compound	symmetry	case	functional	remark	result	experimental value
CsAu	Pm-3m, no. 221	under uniaxial strain of -3.6% in the [001] direction	DFT-PBE	-	directionally averaged hole effective mass (harmonic mean) 0.142 m0	-
rock-salt ScS	-	-	DFT-PBEsol	-	mass per unit volume 3.751 g/cm^3; mean nearest-neighbor separation 2.574 Å; length of lattice vector a 5.148 Å; average distance from the S site to its 6 nearest neighbors 2.574 Å	density = 3.59 g/cm³ (pycnometry), a = 5.192 Å (NaCl type)
Ir2CuAl	P3m1, no. 156	-	DFT-PBEsol	-	min. optical phonon freq. at Γ (imag. as negative) 89.86 cm^-1	-
cubic TaC	-	under uniaxial strain of +1.2% in the [001] direction	MACE-MPA-0 (machine-learned potential)	-	V/N 11 A^3/atom	unstrained TaC (Fm-3m): volume = 11.04 Å³/atom (diffraction)
In5Sn	R32, no. 155	-	vdW-DF-cx	-	electronic density of states near the Fermi level (within about 0.2 eV) 0.480 states/eV per atom	-
HfPtSi	F-43m, no. 216	+2.4% (001) biaxial strain, out-of-plane dimension fixed	vdW-DF-C09	-	calculated VBM–CBM gap 1.1 eV	-
InGaAsSb	P4mm	-	DFT-PBEsol	without LO-TO splitting	highest optical phonon frequency at Γ 203 cm^-1	-
cubic ReO3	-	under biaxial strain of +2.4% in the (001) plane	DFT-PBEsol	-	calculated VBM–CBM gap 0.0 eV	unstrained ReO3 (Pm-3m): band gap = 0 eV (a metal, no gap)
CdZnO2	P-4m2, no. 115	-	PET-OMAD-S (machine-learned potential)	-	compression modulus 122 GPa	-
Mg2GeO4	Fd-3m, no. 227	+2.25% (001) biaxial strain, out-of-plane dimension fixed	DFT-r2SCAN	doubtful	directionally averaged hole effective mass (harmonic mean) 0.963 m0	-
MgZnO2	P3m1, no. 156	under uniaxial strain of +1.5% in the [0001] direction	PET-OMAD-S (machine-learned potential)	-	V/N 12 A^3/atom	-
TiAgIrAl	F-43m, no. 216	-	DFT-PBEsol	-	elastic modulus C44 82.39 GPa; Poisson's ratio from the Hill-averaged bulk and shear moduli 0.392	-